Simulation summary

When cubic boron arsenide (space group F-43m, no. 216) (under 6 GPa pressure) is calculated with PBEsol, the static dielectric constant κ is 9.9.

When Hf2 Pd3 Pt3 (space group Fmmm, no. 69) is calculated with rSCAN, the density of electronic states g(E) within roughly 0.4 eV on either side of the Fermi level is 0.258 states/eV per atom.

We ran HSE06+BSE on zabuyelite (lithium carbonate) and found that its binding energy of the first direct exciton is 3.620 eV, its first bright exciton energy E_X is 6.310 eV and its n at 589 nm including e–h interaction is 1.643. In the lab, it shows a refractive index of 1.43 (monoclinic, at 589 nm, lower of two listed values).

We ran PBEsol on Al1 Bi1 H1 K1 (space group P3m1, no. 156) and found that its calculated energy gap is 0.72 eV.

We ran r2SCAN on Co1 Ge4 Ni1 (space group R-3m, no. 166) (under 2.5 GPa pressure) (remark: without LO-TO splitting) and found that its highest phonon wavenumber at q = 0 (without LO–TO splitting) is 256 1/cm.

We ran r2SCAN on CuAuZnGeSe4 (space group I-4) and found that its lowest optical phonon frequency at Γ (imaginary shown as negative) is 14.49 1/cm.

We ran r2SCAN on Cd5 S1 Te4 (space group R3m, no. 160) (+0.8% uniaxial strain parallel to [1-100]) and found that its lowest optical phonon frequency at Γ (imaginary shown as negative) is 21.19 1/cm.

When MgTiCu4 (space group Cmmm) is calculated with PET-OMAD-S (machine-learned potential) (remark: without LO-TO splitting), the highest phonon wavenumber at q = 0 (without LO–TO splitting) is 311 1/cm.

We ran r2SCAN on Mg2 O3 V1 (space group C2/m, no. 12) and found that its CBM effective mass is 0.41 m₀.

When Au2 P2 Zr1 (space group P-3m1, no. 164) is calculated with PBEsol, the density of electronic states g(E) within roughly 0.2 eV on either side of the Fermi level is 0.151 states/eV per atom.

When Ba2CoO3 (space group Immm) is calculated with LDA, the density of electronic states g(E) within roughly 0.2 eV on either side of the Fermi level is 0.864 states/eV per atom and the spin polarization near the Fermi level is -88.18 %.

We ran r2SCAN+SOC on C1 Ga1 Ta1 Ti1 (space group P-3m1, no. 164) (+1.5% biaxial strain parallel to (0001)) and found that its atomic volume is 14.2 A^3/atom.

When O4 Pd1 Te1 (space group C2/c, no. 15) is calculated with LDA (remark: doubtful), the harmonic average of the effective mass of holes over crystal directions is 3.225 m₀.

When Mg2GeSiP4 (space group I-4) is calculated with HSE06, the heat of formation is -0.44 eV atom⁻¹.

We ran HSE06 on As2 Ge1 Sc1 Si1 Zr1 (space group Pmm2, no. 25) and found that its density of electronic states g(E) within roughly 0.4 eV on either side of the Fermi level is 0.403 states/eV per atom and its mixing enthalpy with respect to P4mm ScZrGe2As2 and P4mm ScZrSi2As2 is 3.969 meV per atom.

We ran vdW-DF-cx on LaPdCuGa (space group R3m) and found that its heat of formation is -0.56 eV atom⁻¹.

We ran PET-MAD-S 1.6+D3(BJ) (machine-learned potential) on MgCu2SnSeTe3 (space group Cm) (remark: without LO-TO splitting) and found that its highest phonon wavenumber at q = 0 (without LO–TO splitting) is 290 1/cm.

We ran HSE06 on SnGe3Si6 (space group R3m) (+1.2% biaxial strain in the (0001) plane) and found that its calculated energy gap is 0.74 eV.

When BeGePAs (space group Cc) is calculated with HSE06, the calculated energy gap is 1.37 eV.

We ran PBEsol on Al1 Ga2 In3 P6 (space group P-4m2, no. 115) (remark: doubtful) and found that its static dielectric constant κ is 13.1.

We ran r2SCAN+SOC on Mo1 Pt3 (space group Pmmn, no. 59) and found that its density of electronic states g(E) within roughly 0.2 eV on either side of the Fermi level is 0.684 states/eV per atom.

We ran PBEsol on Na2 Se5 (space group C2/m, no. 12) (remark: without LO-TO splitting) and found that its highest phonon wavenumber at q = 0 (without LO–TO splitting) is 233 1/cm.

When Al9 Mo1 Nb1 Ta1 (space group Fmm2, no. 42) is calculated with r2SCAN+SOC, the calculated energy gap is 0.00 eV.

We ran BEEF-vdW on CdAu2F8 (space group C2/m) and found that its atomic volume is 16.9 A^3/atom. Experimentally, CdAu2F8 (P4/mcc) has a volume of 15.55 Å³/atom (diffraction).

We ran PBEsol on Cu1 La1 Te1 (space group P-6m2, no. 187) (keeping the LaPdTe lattice) and found that its density of electronic states g(E) within roughly 0.2 eV on either side of the Fermi level is 0.256 states/eV per atom, its ⟨v_F⟩ is 3.331 10⁵ m/s, its Drude ħω_p (rms average over x, y and z) is 1.659 eV, its free-carrier plasma energy in the ab plane is 1.722 eV, its c-axis Drude plasma frequency is 1.525 eV and its orientationally averaged ρλ figure of merit is 73.44 10⁻¹⁶ Ω m².

When S2 Sn1 Te2 Zr1 (space group P3m1, no. 156) is calculated with HSE06+D3(BJ), the K_0 is 41 GPa.

When Br2 I2 Sn1 (space group C2/c, no. 15) (under 4.5 GPa pressure) is calculated with rVV10 (remark: without LO-TO splitting), the highest phonon wavenumber at q = 0 (without LO–TO splitting) is 248 1/cm.

We ran PBEsol on Cd5SSe4 (space group I-4) and found that its atomic volume is 27.4 A^3/atom.

We ran BEEF-vdW on Ba3 O2 S4 Sr3 (space group Cm, no. 8) and found that its atomic volume is 27.2 A^3/atom.

When Al4 As1 Sb3 (space group I-42m, no. 121) is calculated with PBEsol+D3, the CBM effective mass is 0.20 m₀.

When Cs1 I1 O6 Si1 (space group P312, no. 149) is calculated with PBEsol+D3, the calculated energy gap is 2.29 eV.

We ran MACE-MPA-0 (machine-learned potential) on Au2 Mg1 Mn1 N2 Ni4 (space group I4/mmm, no. 139) (ε_biax = -3% in the (100) plane, all other strains zero) (remark: not the ground state) and found that its lowest optical phonon frequency at Γ (imaginary shown as negative) is 57.99 1/cm.